Calculated properties

formula  symmetry  case  lab value  method  remark  result
Hf3SnO8  Amm2, No. 38  -  -  LDA  -  density ρ 10.10 g/cc; nearest-neighbor distance averaged over all atoms 2.032 angstrom; unit-cell edge length a 3.515 angstrom; lattice parameter b 7.104 angstrom; cell parameter along the c axis 10.30 angstrom; mean bond length between the Sn site and its 4 nearest neighbours 2.042 angstrom
defect chalcopyrite mercury gallium selenide  -  -1% isotropic strain within the (001) plane  unstrained HgGa2Se4 (defect chalcopyrite, I-4): a = 5.715, c = 10.78 Å (298 K); unstrained HgGa2Se4 (tetragonal, I-4): density 6.185 g/cm³ (X-ray density)  r2SCAN  -  unit-cell edge length a 5.753 angstrom; cell parameter along the c axis 10.97 angstrom; density ρ 5.999 g/cc; nearest-neighbor distance averaged over all atoms 2.457 angstrom; minimum distance from Ga to its nearest neighbors 2.420 angstrom; largest Ga–ligand distance in the first coordination shell 2.427 angstrom
Y2FeAlO6  Fm-3m  at 20 GPa  -  PBE+U  -  highest spin magnetic moment among all atomic sites 4.362 μ_B
CoCu3Al5  P2/m, No. 10  under an applied pressure of 4 GPa  -  PBEsol  -  unit-cell edge length a 4.903 angstrom; lattice parameter b 3.996 angstrom; cell parameter along the c axis 6.725 angstrom; density ρ 4.849 g/cc; nearest-neighbor distance averaged over all atoms 2.358 angstrom; minimum distance from Al to its nearest neighbors 2.310 angstrom
TaMnC  I-4m2, No. 119  -  -  PBE  not the ground state  N(E) within ~0.2 eV of EF 0.553 states/eV per atom; electron spin polarization in an energy window around EF -35.15 %; highest spin magnetic moment among all atomic sites 2.055 μ_B
CdMnSe2  Cm, No. 8  +1.6% isotropic strain within the (010) plane  -  PET-OMat-S (machine-learned potential)  -  elastic strain energy 2.797 meV atom⁻¹; mean biaxial stress (tension positive) 1.024 GPa
MoSeTe  P-6m2  +1.5% uniaxial strain along [1-100]  -  PBE+D3(BJ)  without LO-TO splitting  highest Γ-point phonon frequency 335 cm-1
WMoB4  P-3m1  +1.2% biaxial strain in the (0001) plane  -  PBEsol  -  average volume per atom 9 Å³ per atom
MgNiCr4O8  F-43m, No. 216  -  -  PBE  doubtful  magnetic moment 0.7 μ_B/atom
Mg4As2O9  P-3, No. 147  under an applied pressure of 4 GPa  -  r2SCAN  -  electron effective mass m* 0.40 m0
NiHfO3  R3c, No. 161  -  -  PBE  doubtful: it includes the strain energy of another functional's geometry  formation energy per atom -2.3 eV/atom
TiWN  P31m, No. 157  -  -  LDA  -  average volume per atom 12 Å³ per atom
Pd2SnGe  Pmn2_1, No. 31  -3% [100] uniaxial strain  -  r2SCAN  -  N(E) within ~0.2 eV of EF 0.233 states/eV per atom; uniaxial stress (tension positive) -1.533 GPa
GeSiO4  P2, No. 3  same cell size and shape as SnSiO4  -  PBEsol  without LO-TO splitting  highest Γ-point phonon frequency 1072 cm-1
Sr2HfZrO6  P4/mmm, No. 123  under an applied pressure of 4 GPa  -  PBEsol  -  unit-cell edge length a 4.084 angstrom; cell parameter along the c axis 8.170 angstrom; density ρ 6.593 g/cc; nearest-neighbor distance averaged over all atoms 2.206 angstrom; minimum distance from Zr to its nearest neighbors 2.042 angstrom; largest Zr–ligand distance in the first coordination shell 2.055 angstrom
indium(III) antimonide  F-43m, No. 216  same cell size and shape as GaSb  unstrained InSb (zincblende, F-43m): bulk modulus 46.5 GPa (ultrasonic)  LDA  -  bulk elastic modulus 107 GPa
cassiterite (stannic oxide)  -  -1.2% isotropic strain within the (110) plane  unstrained SnO2 (P42/mnm): volume 11.91 Å³/atom (diffraction)  PBE  -  average volume per atom 13 Å³ per atom
Zr3Te4  R-3m  -  -  r2SCAN+rVV10  doubtful: it includes the strain energy of another functional's geometry  formation energy per atom -0.7 eV/atom
MgGeO2  Cmc2_1, No. 36  -  -  rev-vdW-DF2  -  formation energy per atom -1.9 eV/atom
Ni4MnC2Si  I4/mcm, No. 140  -  -  PBE  -  average volume per atom 10 Å³ per atom
CuAu-ordered Ga2PAs  P-4m2  -  -  PBEsol  -  lowest zone-centre optic mode frequency (negative when imaginary) 85.41 cm-1
Sn2S3Se  Cm, No. 8  +1.2% isotropic strain within the (100) plane  -  PBE+D3(BJ)  -  average volume per atom 24 Å³ per atom
PbRu2SnO6  P4/mmm, No. 123  -  -  PBE  doubtful: it includes the strain energy of another functional's geometry  formation energy per atom -0.8 eV/atom
InB2As3  Fmm2, No. 42  -  -  r2SCAN  -  calculated bandgap energy 0.0 eV
TaPbSe2  P-6m2  -  -  LDA  -  N(E) within ~0.2 eV of EF 0.420 states/eV per atom; mean Fermi velocity ⟨vF⟩ 5.042 10⁵ m/s
SnReS3Se  P3m1, No. 156  +2.4% [0001] uniaxial strain  -  optB86b-vdW  -  N(E) within ~0.2 eV of EF 0.513 states/eV per atom
Hg2CdTe3  Imm2, No. 44  -  -  PBE  -  formation energy per atom -0.3 eV/atom
Nb2CuAl  Pmmm, No. 47  -1% isotropic strain within the (001) plane  -  WC  -  average volume per atom 15 Å³ per atom
NaRbSn2I6  P4/mmm  -  -  PBE+D3(BJ)  -  formation energy per atom -1.0 eV/atom
molybdenum phosphide  P6_3/mmc, No. 194  +2% isotropic strain within the (0001) plane  -  LDA  -  total DOS at the Fermi energy 0.407 states/eV per atom; mean Fermi velocity ⟨vF⟩ 6.115 10⁵ m/s; elastic strain energy 14.02 meV atom⁻¹; mean biaxial stress (tension positive) 7.478 GPa
MoSiC2  P3m1, No. 156  -0.75% isotropic strain within the (0001) plane  -  r2SCAN  -  average volume per atom 11 Å³ per atom
fluorite-type cobalt disilicide  Fm-3m, No. 225  -  -  PBE  without LO-TO splitting  highest Γ-point phonon frequency 332 cm-1